DFT results

As4Te3 [R-3m, No. 166], +1.6% biaxial strain in (0001), no Poisson relaxation
functional: DFT-PBEsol
DOS within ~0.2 eV of EF: 0.096 states/eV per atom
strain energy: 5.447 meV atom⁻¹
average in-plane stress (tensile positive): 2.165 GPa

HfS2Se4Ta2 [P3m1, No. 156]
functional: rev-vdW-DF2
average volume per atom: 22.6 Å3/atom

Mn13Sn3 [Pm-3m, No. 221]
functional: PET-OMat-S (machine-learned potential)
average volume per atom: 13.2 Å3/atom

ScMnGe [P4/nmm]
functional: DFT-PBEsol
lowest ω_opt(Γ) (< 0 if imaginary): 126.5 cm⁻¹

Ca2InLaSi [I4mm, No. 107]
functional: optB86b-vdW
DOS within ~0.2 eV of EF: 1.043 states/eV per atom

BeMnS4Zn2 [I-42m, No. 121]
functional: hybrid DFT (HSE06)
net magnetic moment μ: 0.62 μ_B/atom

MoN6TaW4 [P-6m2, No. 187], (11-20)-plane biaxial strain: -1.5%
functional: PBEsol+DMFT
calculated energy gap: 0.00 eV

LiNiC2O6 [R-3]
functional: vdW-DF-C09
DOS within ~0.2 eV of EF: 0.443 states/eV per atom
spin polarization near the Fermi level: 99.99 %
largest single-site spin moment (m_max): 0.860 μ_B

AuPSr2 [R3m, No. 160]
functional: DFT (r2SCAN)
average volume per atom: 31.9 Å3/atom

PRh4Zn3 [I4/mmm, No. 139]
functional: DFT-PBEsol
average volume per atom: 12.9 Å3/atom

Co2NbRu2Ti [Imm2, No. 44], +2.25% biaxial strain in (010), no Poisson relaxation
functional: HSE12s
calculated energy gap: 0.00 eV

MgCo2O3 [Cmmm]
functional: hybrid DFT (HSE06)
largest single-site spin moment (m_max): 0.920 μ_B

Sc2RuPd [Fm-3m]
functional: vdW-DF-C09
average volume per atom: 16.5 Å3/atom

Co3Ni [R-3m, No. 166], (0001)-plane biaxial strain: -1.5%
functional: DFT (LDA)
DOS within ~0.2 eV of EF: 1.154 states/eV per atom
⟨vF⟩: 2.971 10⁵ m/s
spin polarization near the Fermi level: -62.79 %
largest single-site spin moment (m_max): 1.511 μ_B

As2GeMg2P2Si [P1, No. 1], ordering with P1 symmetry, 58% of pairs unlike
functional: DFT (r2SCAN)
calculated energy gap: 1.55 eV

H6K2Pd [Fm-3m, No. 225]
functional: hybrid DFT (HSE06)
bulk modulus B: 16 GPa

AuMo4 [Fmmm, No. 69]
functional: DFT (r2SCAN)
volumetric mass density: 12.05 g cm⁻³
average distance from each atom to its closest neighbor: 2.717 Å
lattice constant a: 3.197 Å
lattice constant b: 4.409 Å
length of lattice vector c: 22.71 Å
⟨dNN⟩ (Mo site, 14-fold coordination): 2.923 Å

InRu2Y3 [P4/mmm, No. 123], +2% uniaxial deformation along [100]
functional: hybrid DFT (HSE06)
DOS within ~0.2 eV of EF: 0.406 states/eV per atom
strain energy: 3.274 meV atom⁻¹
longitudinal stress in uniaxial tension (+) or compression (−): 2.699 GPa

Au6Pd2Ru [Immm, No. 71]
functional: DFT (r2SCAN)
average volume per atom: 16.7 Å3/atom

Bi2CaCu2Na2 [R-3m, No. 166]
functional: DFT (r2SCAN)
DOS within ~0.2 eV of EF: 0.081 states/eV per atom
isotropic shear modulus μ (Hill approximation): 24.60 GPa
Young's modulus E in the Hill approximation: 60.25 GPa
elastic constant C11: 95.84 GPa
elastic constant C12: 32.46 GPa
elastic constant C13: 14.63 GPa

S3SeVZr [Pm, No. 6], +1.5% uniaxial deformation along [010]
functional: hybrid DFT (HSE06)
remark: doubtful
calculated energy gap: 0.29 eV

CuAl2SbSe2 [I-4m2]
functional: DFT (r2SCAN)
average volume per atom: 24.1 Å3/atom

Ba2LaRuO6 [R-3], +3% uniaxial strain along [0001], other dimensions held
functional: DFT (r2SCAN)
remark: doubtful: two programs disagree under PBEsol
strain energy: 6.478 meV atom⁻¹

Al4Ge2La2Ni [I4/mmm, No. 139]
functional: PET-OMat-S (machine-learned potential)
lowest ω_opt(Γ) (< 0 if imaginary): 68.04 cm⁻¹

BiO4Y [I41/amd, No. 141]
functional: DFT (r2SCAN)
remark: doubtful: the cell is unstable against strain in DFT
elastic constant C11: 194.9 GPa
elastic constant C12: 51.68 GPa
elastic constant C13: 87.71 GPa
elastic constant C33: 277.2 GPa
elastic constant C44: 47.67 GPa

O6ScY3 [R3, No. 146]
functional: hybrid DFT (HSE06)
remark: doubtful
harmonic mean of the directional hole effective masses: 2.452 m0

In2F3 [C2/m]
functional: GW (G0W0@r2SCAN)
calculated energy gap: 2.59 eV

Mo4Cu3 [Fmmm]
functional: DFT (r2SCAN)
lattice constant a: 3.392 Å
lattice constant b: 3.899 Å
length of lattice vector c: 29.45 Å
volumetric mass density: 9.794 g cm⁻³
average distance from each atom to its closest neighbor: 2.584 Å
shortest Mo–neighbor distance in the first coordination shell: 2.584 Å

CdPb4S3Se2 [I4/mmm, No. 139], under uniaxial strain of +2.4% in the [001] direction, other dimensions fixed
functional: DFT (r2SCAN)
strain energy: 3.649 meV atom⁻¹
longitudinal stress in uniaxial tension (+) or compression (−): 1.706 GPa

CuFeGe [Cmcm, No. 63]
functional: DFT-PBEsol
calculated energy gap: 0.00 eV

F3La [P63/mmc, No. 194]
functional: GW (G0W0@PBEsol)
calculated lowest direct bandgap: 10.77 eV
optical transition energy (median): 16.21 eV
observed: F3La (P-3c1): optical gap 10.1 eV (295 K, synchrotron VUV absorption edge)

C14H18Au2Cl4N2 [C2/m, No. 12], (001)-plane biaxial strain: -0.75%
functional: PET-OMat-S+D3(BJ) (machine-learned potential)
average volume per atom: 11.0 Å3/atom
observed: unstrained C14H18Au2Cl4N2 (C2/m): volume 11.88 Å³/atom (298 K, diffraction)